DFT results

YC2 [No. 15]; HSE06 hybrid DFT; volume 14.0 Å^3/atom; vs experiment: YC2 (I4/mmm): volume 13.95 Å³/atom (diffraction)
Li9NTe3 [No. 221]; PET-MAD-S 1.6 (machine-learned potential); isotropic aggregate V_P 4.492 km s⁻¹; transverse sound velocity v_t of the polycrystalline aggregate 2.783 km s⁻¹; θ_D from the mean sound velocity 352.9 K
K2NaP [No. 194]; GGA-PBEsol; minimum optical phonon frequency ω_min at the Γ point (imaginary modes negative) 70.37 cm-1
CeAgCd2 [Fm-3m]; GGA-PBEsol; net magnetic moment μ 0.17 μB per atom
Ba2MnB2O6 [No. 12], FM ordering; GGA-PBEsol; volume 12.8 Å^3/atom
PtTi2Se2Te4 [No. 187], constrained to the PtMo2Se2Te4 lattice; vdW-DF; electronic density of states near the Fermi level (within about 0.2 eV) 0.678 states/eV per atom
NbNi [No. 51], uniaxial [001] strain of +2.4%; r2SCAN meta-GGA; unit-cell parameter a 4.332 angstrom; b lattice parameter 2.680 angstrom; c lattice constant 4.878 angstrom; density 8.891 g cm⁻³; average nearest-neighbor distance 2.638 angstrom; minimum first-shell distance around Ni 2.638 angstrom
KTlI2 [No. 166], at 4 GPa; N12; volume 36.5 Å^3/atom
V4N3 [No. 139], constrained to the Nb4N3 lattice; r2SCAN meta-GGA; average nearest-neighbor distance 2.066 angstrom; average distance from the V site to its first coordination shell 2.164 angstrom
Hg2Cd4S2Te3Se [No. 8]; Stillinger-Weber (force field) (remark: without LO-TO splitting); highest Γ-point phonon frequency 344 cm-1
AgZnInTe3 [No. 8]; LMBJ; directional harmonic mean hole mass ⟨1/m_h*⟩⁻¹ 0.669 m_e
Cu3In2Sn3 [No. 166]; r2SCAN+rVV10; enthalpy of formation 0.26 eV atom⁻¹
V11Ni [Immm]; r2SCAN+rVV10; theoretical E_g 0.00 eV
NiAs-type ScTe [No. 194], uniaxial [11-20] strain of -0.8%; GGA-PBEsol; volume 24.5 Å^3/atom
SrRh2SiGe [No. 42], Fmm2-ordered; r2SCAN meta-GGA; enthalpy of formation -0.92 eV atom⁻¹
InGa3P4 [P3m1]; GGA-PBEsol; enthalpy of formation -0.32 eV atom⁻¹
ScHSSe [Cmc21]; r2SCAN+D3(BJ); directional harmonic mean hole mass ⟨1/m_h*⟩⁻¹ 0.511 m_e; median energy of optical excitations 5.221 eV
Sr12Si3GeO4 [No. 6], uniaxial [001] strain of +1.5%; r2SCAN meta-GGA; average electron effective mass 0.21 m_e
ZrNiGe4 [No. 123]; RPA@r2SCAN (remark: doubtful: it includes the strain energy of another functional's geometry); enthalpy of formation -0.20 eV atom⁻¹
Mg2Ta2O7 [No. 12]; HSE06 hybrid DFT; theoretical E_g 5.57 eV
SnW3S7Te [No. 156]; r2SCAN+D3(BJ) (remark: doubtful: the gap is so narrow that the bands may be crossed or inverted); theoretical E_g 0.07 eV
Cd2SeO [No. 115]; r2SCAN meta-GGA; Voigt–Reuss–Hill shear modulus 15.85 GPa; VRH-averaged elastic modulus E 44.29 GPa; stiffness matrix element C11 113.6 GPa; stiffness matrix element C12 74.94 GPa; stiffness matrix element C13 62.08 GPa
InAlPAs [No. 156]; DFT-LDA; average electron effective mass 0.09 m_e
Hf5W4 [No. 139]; r2SCAN meta-GGA; density 15.82 g cm⁻³; average nearest-neighbor distance 2.778 angstrom; unit-cell parameter a 10.18 angstrom; c lattice constant 3.297 angstrom; average distance from the Hf site to its first coordination shell 3.117 angstrom